{"compound": "chalcopyrite MgSiP2", "system": "+2.25% shear deformation between [100] and [001]", "method": "DSH", "calculated smallest direct gap [eV]": 2.167, "experiment": "unstrained MgSiP2 (I-42d): band gap = 2.2 eV"}
{"compound": "ordered Sn0.5Ge0.25Si0.25", "space_group": "I212121", "method": "MS1", "remark": "doubtful: so small a gap may close between the k-points", "calculated band gap [eV]": 0.03}
{"compound": "Ba2LaBiO6", "space_group": "Fm-3m", "method": "MACE-MPA-0+D3(BJ) (machine-learned potential)", "formation energy [eV/atom]": -2.60}
{"compound": "Ga4PAs2Sb", "space_group": "P-42m", "method": "DFT-LDA", "formation energy [eV/atom]": -0.25}